Computed values

At the optPBE-vdW level, La2Ga2TeSe3 in Pm, No. 6 shows an atomic volume of 27 A^3/atom.
According to PET-OMAD-S (machine-learned potential), alpha′-Ag3In in Pm-3m, No. 221 (uniaxial strain ∥ [111]: -0.5%) has an atomic volume of 18 A^3/atom. As measured, unstrained Ag3In (Pm-3m) has a volume of 17.79 Å³/atom (diffraction).
At the PET-OMAD-S (machine-learned potential) level, Tl3VSe4 in I-43m (+4.5% biaxial strain in the (111) plane) shows an atomic volume of 29 A^3/atom.
According to BEEF-vdW, NbInGa in Cmcm, No. 63 has an atomic volume of 19 A^3/atom.
At the SCAN level, Sr2Pd in I4/mcm, No. 140 shows an atomic volume of 33 A^3/atom.
At the PBEsol+D3(BJ) level, zinc-blende BP in F-43m shows an atomic volume of 11 A^3/atom. Measurements on it find a volume of 11.68 Å³/atom (diffraction).
According to GGA-PBEsol, SnZrI6 in R-3, No. 148 has an atomic volume of 39 A^3/atom.
According to PET-MAD-S 1.6 (machine-learned potential), SrAu2Al in R-3m, No. 166 has an atomic volume of 24 A^3/atom.
At the rev-vdW-DF2 level, GaBP2 in P3m1, No. 156 shows an atomic volume of 16 A^3/atom.
At the vdW-DF level, HfMo2O8 in P-3m1, No. 164 (biaxial ε∥ = -2.4%, (0001) plane) shows an atomic volume of 16 A^3/atom.
According to r2SCAN+SOC, Au (uniaxial strain ∥ [001]: -1.5%) (remark: doubtful: the k-mesh, or the interpolation on it, may be too coarse) has an atomic volume of 17 A^3/atom. In experiments on unstrained Au (Fm-3m), the volume is 16.96 Å³/atom (diffraction).
According to HSE12s, Mn2N in P6_3/mmc, No. 194 (biaxial ε∥ = +1.2%, (0001) plane) has an atomic volume of 9 A^3/atom.
At the r2SCANh level, BiSO in I4/mmm, No. 139 shows an atomic volume of 19 A^3/atom.
At the rev-vdW-DF2 level, Zr6PtSb2 in P-62m, No. 189 (biaxial ε∥ = +3.6%, (11-20) plane) shows an atomic volume of 23 A^3/atom.
According to SCAN+rVV10, CsMgP in P4/nmm, No. 129 has an atomic volume of 28 A^3/atom.
At the PET-MAD-S 1.6 (machine-learned potential) level, YZr2Rh2Pt in I4/mmm, No. 139 shows an atomic volume of 19 A^3/atom.